DFT results

According to r2SCAN+rVV10, YGaS3 [Cmcm] has a bulk modulus K of 77 GPa.

According to hybrid DFT (HSE06), Al₂Zn₃Se₆ [C2] has a theoretical smallest direct gap of 2.87 eV, a theoretical SOC-corrected band gap of 2.75 eV, a crystallographic density D_x of 4.56 g cm⁻³ and an energy above the convex hull of competing phases of 17 meV/atom.

According to DFT (r2SCAN), a neutral C vacancy (V_C) in Nb₃HfC₄ [Cmmm] has a vacancy-induced change in total magnetic moment of 0.00 Bohr magnetons.

According to DFT (r2SCAN), Be₈PtGe₇As₁₆ [I4̄] has a mean atomic volume of 20 Å³/atom.

At the vdW-DF-cx level, TlAsO₂ [Cc] shows a mean atomic volume of 18 Å³/atom.

At the DFT-PBEsol level, W₄NbSi₁₀ [I4/mmm] shows a bulk modulus K of 223 GPa.

At the DFT (r2SCAN) level, the (101) face of Al₂CoMn₂B₂ [Cmmm] shows a work function Φ of 4.8 eV.

According to DFT (r2SCAN), the (121) face of PtCa₂O₄ [Pbam] (remark: may be polar) has a γ_surf of 1.6 J m⁻².

At the DFT (r2SCAN) level, Rh₉Lu₂B₆ [P6/mmm] shows a mean atomic volume of 13 Å³/atom.

At the r2SCAN+U level, YCrTeO6 [P-31c] shows a magnetic moment of 0.0 μB/atom.

According to DFT (r2SCAN), the (001) face of NbTiB₂ [Amm2] has a γ_surf of 2.7 J m⁻².

According to r2SCANh, Cu₄ScAl₃S₈O₃₂ [C2/m] has a crystallographic density D_x of 3.07 g cm⁻³ and an energy above the convex hull of competing phases of 48 meV/atom.

At the DFT (r2SCAN) level, CoFeSi [P3̄m1] shows a mean energy for a set of vacant lattice sites of 1.10 eV.

According to r2SCAN+rVV10, In₁₅LaSb₁₆ [Cm] has a magnetic moment of 0.0 μB/atom.

At the r2SCAN+rVV10 level, the (010) face of IrSr₃ [Cmcm] shows a γ_surf of 0.4 J m⁻².

According to r2SCAN+rVV10, Sc4In2O [I4/mmm] has a shear modulus of elasticity of 44 GPa and an elastic modulus (E) of 113 GPa.

According to DD-r2SCANH with spin-orbit coupling, Ti3Sn7O20 [Cmmm] has an offset of the lowest direct gap above the band gap computed with DD-r²SCANH of 0.00 eV.

At the the study of doping limits (r2SCAN, against HSE06's band edges) level, InSmS₃ [Pnma] shows a p-type pinning level E_pin − E_VBM of 0.21 eV and an n-type doping limit below the conduction band minimum of 0.196 eV.

According to DFT (r2SCAN), dilute-limit Os incorporation in ordered TiGe₀.₅Si₁.₅ [C222₁] has an E_sol(Os_Ge) of 1.13 eV, an enthalpy of solution of Os substituting for Ge at the solubility limit of 2.47 eV and a volume change per Os atom substituting for Ge of 1.1 Å^3.

At the DFT (r2SCAN) level, MoSm₆O₁₂ [R3̄] shows a bulk modulus K of 148 GPa.

According to revTPSS, Bi₂ZnSr [I4/mmm] has a crystallographic density D_x of 8.29 g cm⁻³ and a total DOS at the Fermi energy of 0.27 per eV per atom.

At the DFT (r2SCAN) level, HgCu₂GeSeS₃ [Pmn2₁] shows a crystallographic density D_x of 5.78 g cm⁻³, an energy above the convex hull of competing phases of 30 meV/atom and an atomization energy per atom of 3.28 eV/atom.

According to DFT (r2SCAN), MgK₂Te₂ [Ibam] (NSP calculation) has a mean atomic volume of 38 Å³/atom.

At the r2SCAN+rVV10 level, Ruddlesden-Popper Zr₂Ba₃S₇ [I4/mmm] shows a formation energy per atom of -2.2 eV/atom.

At the hybrid DFT (HSE06) level, BaSrZnWO6 [F-43m] shows a theoretical smallest direct gap of 4.58 eV. Measurements on BaSrZnWO6 (Fm-3m) find a band gap of 3.5 eV (powder, 295 K, diffuse reflectance).

At the DFT (r2SCAN) level, BaGa2As2 [P21/c] shows a weighted surface energy γ̄ (Wulff shape) of 0.47 J m⁻², a dominant facet family's share of the equilibrium crystal shape (ECS) area of 61 %, an equilibrium crystal shape (ECS) flatness of 1.27, an elongation of the Wulff polyhedron of 1.01, a Wadell sphericity of the Wulff polyhedron of 0.83 and an E_form (5 nm NP) of -0.699 eV/atom.

According to DFT (r2SCAN), the (201) face of Al₂Pd₁₃ [C2/m] has a work function Φ of 5.0 eV.

At the a learned potential, on slabs that it relaxed and DFT didn't level, FeNaK₂O₃ [P1̄] shows a Wulff-averaged surface energy from slabs optimized by a machine learning interatomic potential without DFT relaxation of 0.57 J m⁻², a surface area share of the dominant form in the equilibrium morphology (slabs relaxed by ML potential, not DFT) of 24 %, an equilibrium crystal shape (ECS) flatness (slabs relaxed by ML potential, not DFT) of 1.51, an elongation of the Wulff construction from slabs optimized with a machine learning interatomic potential but not with DFT of 1.1 and a Wulff shape sphericity (MLIP-relaxed slabs, no DFT relaxation) of 0.87.

According to r2SCAN+rVV10, marcasite-type OsAs₂ has a formation energy per atom of -0.3 eV/atom.

According to hybrid DFT (HSE06), ScSbSe₃ [Pnma] has a theoretical smallest direct gap of 1.72 eV.

According to DFT (r2SCAN), dilute-limit Sc incorporation in Zr₆CN [P3̄1c] has a Sc solution enthalpy of 0.23 eV, a Sc dissolution enthalpy under solute-saturated conditions of 0.48 eV and a V(cell with one Sc solute) − V(pristine cell) of -0.6 Å^3.

According to r2SCANh, Ga₃Ir [P4₂/mnm] has a theoretical band gap of 0.4 eV.